Simulation summary

With r²SCAN+rVV10, we obtain for the cesium cadmium bromide Cs2CdBr6 [#14] a computed direct gap E_g^dir of 2.01 eV.
Experiment gives ZnO (P63mc) a band gap of 3.4 eV. With HSE06, we obtain for ZnO [P42/mnm] a computed direct gap E_g^dir of 2.56 eV.
Calculations on takedaite (Ca3B2O6) with r2SCAN yield a computed direct gap E_g^dir of 5.68 eV.
With HSE06, we obtain for NaLuTe2 [Fd-3m] a computed direct gap E_g^dir of 1.96 eV.
Calculations on Ba2ThZrO6 [Fm-3m] with HSE06 yield a computed direct gap E_g^dir of 5.35 eV.
With HSE06, we obtain for the indium chloride InCl [#194] a computed direct gap E_g^dir of 3.11 eV.
Calculations on the lutetium indium selenide Lu3InSe6 [#12] with r²SCAN+rVV10 yield a computed direct gap E_g^dir of 1.07 eV.
Calculations on the lithium magnesium tantalum oxide Li3Mg2TaO6 [#12] with r2SCAN yield a computed direct gap E_g^dir of 5.02 eV.